{"formula": "stannite SnBeCu₂S₄", "xc": "Boltzmann equation in the hybrid HSE06", "κC/(κP + κC) at room temperature (phonon BTE, HSE06) [%]": 2.00, "lattice thermal conductivity anisotropy ratio κ_max/κ_min at room temperature (BTE, HSE06)": 1.07, "phonon thermal conductivity κph in the direction where it is lowest, from the Boltzmann equation with HSE06 at room temperature [W/m-K]": 6.75, "mean relative phonon linewidth at room temperature (HSE06) [%]": 2.2, "orientation-averaged phonon thermal conductivity at room temperature calculated with the HSE06 hybrid functional [W/m-K]": 7.05}
{"formula": "marcasite FeS₂", "sg": "Pnnm", "xc": "Boltzmann equation in the hybrid HSE06", "κC/(κP + κC) at room temperature (phonon BTE, HSE06) [%]": 0.10, "lattice thermal conductivity anisotropy ratio κ_max/κ_min at room temperature (BTE, HSE06)": 1.36, "phonon thermal conductivity κph in the direction where it is lowest, from the Boltzmann equation with HSE06 at room temperature [W/m-K]": 67.59, "mean relative phonon linewidth at room temperature (HSE06) [%]": 0.1, "orientation-averaged phonon thermal conductivity at room temperature calculated with the HSE06 hybrid functional [W/m-K]": 77.35, "experiment": "FeS2 (Pa-3): thermal conductivity 40 W/(m K) (polycrystal, 300 K)"}
{"formula": "α-Ga4GeO8", "sg": "C2/m", "xc": "Boltzmann equation in the hybrid HSE06", "κC/(κP + κC) at room temperature (phonon BTE, HSE06) [%]": 2.58, "lattice thermal conductivity anisotropy ratio κ_max/κ_min at room temperature (BTE, HSE06)": 2.41, "phonon thermal conductivity κph in the direction where it is lowest, from the Boltzmann equation with HSE06 at room temperature [W/m-K]": 9.18, "mean relative phonon linewidth at room temperature (HSE06) [%]": 1.5, "mean phonon thermal conductivity at room temperature from Boltzmann transport with the HSE06 hybrid functional [W/m-K]": 14.91}
{"formula": "monoclinic SnHfO₄", "sg": "P2₁/c", "xc": "Boltzmann equation in the hybrid HSE06", "κC/(κP + κC) at room temperature (phonon BTE, HSE06) [%]": 3.67, "lattice thermal conductivity anisotropy ratio κ_max/κ_min at room temperature (BTE, HSE06)": 1.28, "smallest principal value of the lattice thermal conductivity tensor at room temperature (HSE06) [W/m-K]": 10.5, "mean frequency-normalised phonon linewidth at room temperature from HSE06 Boltzmann transport [%]": 1.09, "mean phonon thermal conductivity at room temperature from Boltzmann transport with the HSE06 hybrid functional [W/m-K]": 11.99}
{"formula": "wolframite-type WZnO₄", "xc": "Boltzmann equation in the hybrid HSE06", "κC/(κP + κC) at room temperature (phonon BTE, HSE06) [%]": 10.00, "lattice thermal conductivity anisotropy ratio κ_max/κ_min at room temperature (BTE, HSE06)": 2.85, "phonon thermal conductivity κph in the direction where it is lowest, from the Boltzmann equation with HSE06 at room temperature [W/m-K]": 1.94, "mean frequency-normalised phonon linewidth at room temperature from HSE06 Boltzmann transport [%]": 2.90, "orientation-averaged phonon thermal conductivity at room temperature calculated with the HSE06 hybrid functional [W/m-K]": 3.65, "experiment": "thermal conductivity 4.76 W/(m K) (along a, 300 K, steady-state longitudinal heat flow)"}
{"formula": "CaRh2O4", "sg": "Pnma", "xc": "Boltzmann equation in the hybrid HSE06", "κC/(κP + κC) at room temperature (phonon BTE, HSE06) [%]": 2.05, "lattice thermal conductivity anisotropy ratio κ_max/κ_min at room temperature (BTE, HSE06)": 3.89, "smallest principal value of the lattice thermal conductivity tensor at room temperature (HSE06) [W/m-K]": 10.3, "mean frequency-normalised phonon linewidth at room temperature from HSE06 Boltzmann transport [%]": 0.78, "mean phonon thermal conductivity at room temperature from Boltzmann transport with the HSE06 hybrid functional [W/m-K]": 21.46}
{"formula": "orthorhombic ZnLa₂O₄", "sg": "Pnma", "xc": "Boltzmann equation in the hybrid HSE06", "κC/(κP + κC) at room temperature (phonon BTE, HSE06) [%]": 11.52, "lattice thermal conductivity anisotropy ratio κ_max/κ_min at room temperature (BTE, HSE06)": 1.66, "phonon thermal conductivity κph in the direction where it is lowest, from the Boltzmann equation with HSE06 at room temperature [W/m-K]": 2.62, "mean frequency-normalised phonon linewidth at room temperature from HSE06 Boltzmann transport [%]": 3.78, "orientation-averaged phonon thermal conductivity at room temperature calculated with the HSE06 hybrid functional [W/m-K]": 3.5}
{"formula": "triclinic Hf₂KCs₃O₆", "sg": "P1̄", "xc": "Boltzmann equation in the hybrid HSE06", "κC/(κP + κC) at room temperature (phonon BTE, HSE06) [%]": 32.00, "lattice thermal conductivity anisotropy ratio κ_max/κ_min at room temperature (BTE, HSE06)": 2.68, "phonon thermal conductivity κph in the direction where it is lowest, from the Boltzmann equation with HSE06 at room temperature [W/m-K]": 0.56, "mean frequency-normalised phonon linewidth at room temperature from HSE06 Boltzmann transport [%]": 5.00, "orientation-averaged phonon thermal conductivity at room temperature calculated with the HSE06 hybrid functional [W/m-K]": 0.90}
{"formula": "monoclinic Nb₂MnMg₂O₈", "sg": "C2/c", "xc": "Boltzmann equation in the hybrid HSE06", "κC/(κP + κC) at room temperature (phonon BTE, HSE06) [%]": 15.00, "mean frequency-normalised phonon linewidth at room temperature from HSE06 Boltzmann transport [%]": 2.10}
{"formula": "rhombohedral Al₆Ge₅", "sg": "R3̄c", "xc": "Boltzmann equation in the hybrid HSE06", "κC/(κP + κC) at room temperature (phonon BTE, HSE06) [%]": 4.33, "lattice thermal conductivity anisotropy ratio κ_max/κ_min at room temperature (BTE, HSE06)": 1.16, "phonon thermal conductivity κph in the direction where it is lowest, from the Boltzmann equation with HSE06 at room temperature [W/m-K]": 6.07, "mean relative phonon linewidth at room temperature (HSE06) [%]": 2.0, "mean phonon thermal conductivity at room temperature from Boltzmann transport with the HSE06 hybrid functional [W/m-K]": 6.39}
{"formula": "hexagonal V₃Ca₅O₁₃", "sg": "P6₃/m", "xc": "Boltzmann equation in the hybrid HSE06", "κC/(κP + κC) at room temperature (phonon BTE, HSE06) [%]": 33.00, "mean frequency-normalised phonon linewidth at room temperature from HSE06 Boltzmann transport [%]": 3.60}
{"formula": "triclinic V₃InO₈", "sg": "P1", "xc": "Boltzmann equation in the hybrid HSE06", "κC/(κP + κC) at room temperature (phonon BTE, HSE06) [%]": 12.08, "mean frequency-normalised phonon linewidth at room temperature from HSE06 Boltzmann transport [%]": 2.82}
{"formula": "B1 ZnO", "xc": "Boltzmann equation in the hybrid HSE06", "κC/(κP + κC) at room temperature (phonon BTE, HSE06) [%]": 4.07, "lattice thermal conductivity anisotropy ratio κ_max/κ_min at room temperature (BTE, HSE06)": 1.00, "phonon thermal conductivity κph in the direction where it is lowest, from the Boltzmann equation with HSE06 at room temperature [W/m-K]": 10.03, "mean frequency-normalised phonon linewidth at room temperature from HSE06 Boltzmann transport [%]": 6.25, "orientation-averaged phonon thermal conductivity at room temperature calculated with the HSE06 hybrid functional [W/m-K]": 10.0, "experiment": "ZnO (P63mc): thermal conductivity 54 W/(m K) (300 K, handbook value)"}
{"formula": "monoclinic TaCsO₃", "sg": "P2₁/c", "xc": "Boltzmann equation in the hybrid HSE06", "κC/(κP + κC) at room temperature (phonon BTE, HSE06) [%]": 26.10, "lattice thermal conductivity anisotropy ratio κ_max/κ_min at room temperature (BTE, HSE06)": 3.05, "phonon thermal conductivity κph in the direction where it is lowest, from the Boltzmann equation with HSE06 at room temperature [W/m-K]": 0.44, "mean frequency-normalised phonon linewidth at room temperature from HSE06 Boltzmann transport [%]": 2.92, "orientation-averaged phonon thermal conductivity at room temperature calculated with the HSE06 hybrid functional [W/m-K]": 0.77}
{"formula": "orthorhombic HfY₂O₅", "sg": "Cmcm", "xc": "Boltzmann equation in the hybrid HSE06", "κC/(κP + κC) at room temperature (phonon BTE, HSE06) [%]": 3.08, "HSE06 anisotropy ratio (max/min) of the lattice thermal conductivity at room temperature": 1.6, "smallest principal value of the lattice thermal conductivity tensor at room temperature (HSE06) [W/m-K]": 8.10, "mean relative phonon linewidth at room temperature (HSE06) [%]": 1.6, "mean phonon thermal conductivity at room temperature from Boltzmann transport with the HSE06 hybrid functional [W/m-K]": 10.96}
{"formula": "monoclinic Ta₃LiO₈", "sg": "C2/c", "xc": "Boltzmann equation in the hybrid HSE06", "κC/(κP + κC) at room temperature (phonon BTE, HSE06) [%]": 19.56, "lattice thermal conductivity anisotropy ratio κ_max/κ_min at room temperature (BTE, HSE06)": 1.36, "phonon thermal conductivity κph in the direction where it is lowest, from the Boltzmann equation with HSE06 at room temperature [W/m-K]": 2.52, "mean frequency-normalised phonon linewidth at room temperature from HSE06 Boltzmann transport [%]": 4.15, "orientation-averaged phonon thermal conductivity at room temperature calculated with the HSE06 hybrid functional [W/m-K]": 2.8}
{"formula": "rhombohedral HgMg₄S₅", "sg": "R3m", "xc": "Boltzmann equation in the hybrid HSE06", "κC/(κP + κC) at room temperature (phonon BTE, HSE06) [%]": 2.22, "lattice thermal conductivity anisotropy ratio κ_max/κ_min at room temperature (BTE, HSE06)": 7.18, "phonon thermal conductivity κph in the direction where it is lowest, from the Boltzmann equation with HSE06 at room temperature [W/m-K]": 1.49, "mean frequency-normalised phonon linewidth at room temperature from HSE06 Boltzmann transport [%]": 1.73, "orientation-averaged phonon thermal conductivity at room temperature calculated with the HSE06 hybrid functional [W/m-K]": 7.6}
{"formula": "orthorhombic Co₂BeO₄", "sg": "Imma", "xc": "Boltzmann equation in the hybrid HSE06", "κC/(κP + κC) at room temperature (phonon BTE, HSE06) [%]": 1.74, "lattice thermal conductivity anisotropy ratio κ_max/κ_min at room temperature (BTE, HSE06)": 1.30, "smallest principal value of the lattice thermal conductivity tensor at room temperature (HSE06) [W/m-K]": 33.3, "mean frequency-normalised phonon linewidth at room temperature from HSE06 Boltzmann transport [%]": 0.39, "mean phonon thermal conductivity at room temperature from Boltzmann transport with the HSE06 hybrid functional [W/m-K]": 37.62}
{"formula": "α-PbO2-type GeO2", "sg": "Pbcn", "xc": "Boltzmann equation in the hybrid HSE06", "κC/(κP + κC) at room temperature (phonon BTE, HSE06) [%]": 1.47, "lattice thermal conductivity anisotropy ratio κ_max/κ_min at room temperature (BTE, HSE06)": 1.24, "phonon thermal conductivity κph in the direction where it is lowest, from the Boltzmann equation with HSE06 at room temperature [W/m-K]": 24.71, "mean frequency-normalised phonon linewidth at room temperature from HSE06 Boltzmann transport [%]": 0.88, "orientation-averaged phonon thermal conductivity at room temperature calculated with the HSE06 hybrid functional [W/m-K]": 28.2, "experiment": "GeO2 (P42/mnm): thermal conductivity 52.9 W/(m K) (film, 1100 nm, along c, 300 K, time-domain thermoreflectance)"}
{"formula": "cotunnite HfO2", "sg": "Pnma", "xc": "Boltzmann equation in the hybrid HSE06", "κC/(κP + κC) at room temperature (phonon BTE, HSE06) [%]": 6.82, "lattice thermal conductivity anisotropy ratio κ_max/κ_min at room temperature (BTE, HSE06)": 1.43, "phonon thermal conductivity κph in the direction where it is lowest, from the Boltzmann equation with HSE06 at room temperature [W/m-K]": 5.70, "mean frequency-normalised phonon linewidth at room temperature from HSE06 Boltzmann transport [%]": 2.32, "mean phonon thermal conductivity at room temperature from Boltzmann transport with the HSE06 hybrid functional [W/m-K]": 7.04, "isotropically averaged κph for 20 nm grains at room temperature at the HSE06 level [W/m-K]": 4.3, "experiment": "HfO2 (phase not stated): thermal conductivity 1.14 W/(m K) (298 to 698 K)"}
{"formula": "tetragonal Zn₄H₂SCl₄", "sg": "I4₁/amd", "xc": "Boltzmann equation in the hybrid HSE06", "κC/(κP + κC) at room temperature (phonon BTE, HSE06) [%]": 19.67, "lattice thermal conductivity anisotropy ratio κ_max/κ_min at room temperature (BTE, HSE06)": 1.04, "phonon thermal conductivity κph in the direction where it is lowest, from the Boltzmann equation with HSE06 at room temperature [W/m-K]": 1.33, "mean frequency-normalised phonon linewidth at room temperature from HSE06 Boltzmann transport [%]": 5.82, "orientation-averaged phonon thermal conductivity at room temperature calculated with the HSE06 hybrid functional [W/m-K]": 1.36}
{"formula": "monoclinic Ga₂AgSi₂AsP₄", "sg": "P2₁", "xc": "Boltzmann equation in the hybrid HSE06", "κC/(κP + κC) at room temperature (phonon BTE, HSE06) [%]": 0.84, "lattice thermal conductivity anisotropy ratio κ_max/κ_min at room temperature (BTE, HSE06)": 1.17, "phonon thermal conductivity κph in the direction where it is lowest, from the Boltzmann equation with HSE06 at room temperature [W/m-K]": 11.51, "mean frequency-normalised phonon linewidth at room temperature from HSE06 Boltzmann transport [%]": 0.75, "mean phonon thermal conductivity at room temperature from Boltzmann transport with the HSE06 hybrid functional [W/m-K]": 12.27, "isotropically averaged κph for 50 nm grains at room temperature at the HSE06 level [W/m-K]": 2.3}
{"formula": "CaV2O5", "sg": "Pmmn", "xc": "Boltzmann equation in the hybrid HSE06", "κC/(κP + κC) at room temperature (phonon BTE, HSE06) [%]": 5.74, "mean frequency-normalised phonon linewidth at room temperature from HSE06 Boltzmann transport [%]": 1.84}
{"formula": "rhombohedral ScY₃O₆", "sg": "R3̄", "xc": "Boltzmann equation in the hybrid HSE06", "κC/(κP + κC) at room temperature (phonon BTE, HSE06) [%]": 4.13, "HSE06 anisotropy ratio (max/min) of the lattice thermal conductivity at room temperature": 1.1, "smallest principal value of the lattice thermal conductivity tensor at room temperature (HSE06) [W/m-K]": 11.4, "mean relative phonon linewidth at room temperature (HSE06) [%]": 1.5, "mean phonon thermal conductivity at room temperature from Boltzmann transport with the HSE06 hybrid functional [W/m-K]": 12.20}